Simulation summary

compound & space group & case & method & mean atomic volume [A^3/atom] & measured \\
\hline
Sc4Hf3O12 (scandium hafnium oxide) & P-1 & - & DFT (r2SCAN) & 12 & - \\
ZnHfF6 (zinc hafnium fluoride) & Fm-3m & - & r2SCAN+rVV10 & 16 & - \\
MnRh36Sn23 intermetallic & R3 & - & DFT (r2SCAN) & 18 & - \\
Mg3PaN4 (magnesium protactinium nitride) & P2/c & - & DFT (r2SCAN) & 12 & - \\
Hf4GaC2 (hafnium gallium carbide) & Cmcm & - & DFT (r2SCAN) & 16 & - \\
CaMg2Bi2 & P-3m1 & - & DFT (r2SCAN) & 30 & volume 29.76 Å³/atom (diffraction) \\
LiHf2N3 (lithium hafnium nitride) & Cmcm & - & r2SCANh & 13 & - \\
Al8SbAs7 & F-43m & - & hybrid DFT (HSE06) & 24 & - \\
CuNb4Te2Se6 & C2/m & - & r2SCAN+D4 & 22 & - \\
Zn3NiSn4P16O48 & P1 & - & DFT (r2SCAN) & 14 & - \\
La3CuN3 (lanthanum copper nitride) & P4/mmm & - & DFT (r2SCAN) & 18 & - \\
CsMo3Cl7 & P-31c & - & r2SCAN+rVV10 & 26 & - \\
AgIn5Se8 (silver indium selenide) & P-42m & - & r2SCAN+rVV10 & 28 & volume 27.86 Å³/atom (diffraction) \\
TiNi intermetallic & Cmmm & spin-unpolarized & DFT (r2SCAN) & 13 & TiNi (P21/m): volume 13.68 Å³/atom (diffraction) \\
Nd2MgSnO6 (neodymium magnesium tin oxide) & P2_1/c & - & r2SCAN+rVV10 & 13 & - \\
Sc3Te2Se & C2/m & - & r2SCAN+rVV10 & 23 & - \\
trirutile ZnTa2O6 & - & - & DFT (r2SCAN) & 11 & ZnTa2O6 (Pbcn): volume 11.32 Å³/atom (diffraction) \\
MgAl2Te2S2 & R-3m & - & HSE06+D3 & 25 & - \\
2H-CuFeO2 & P6_3/mmc & - & r2SCAN+U & 11 & volume 11.42 Å³/atom (diffraction) \\
Ti3SiN2 & P6_3/mmc & - & DFT-PBEsol & 11 & - \\
NdMnSi & P4/nmm & - & DFT (r2SCAN) & 21 & - \\
RePt8Ga7Sn8 intermetallic & F-43m & spin-unpolarized & DFT (r2SCAN) & 20 & - \\
VSb7As24Te48 & Cm & - & r2SCAN+rVV10 & 31 & - \\
Sc11InAl12N24 (scandium indium aluminum nitride) & Pm & - & hybrid DFT (HSE06) & 12 & - \\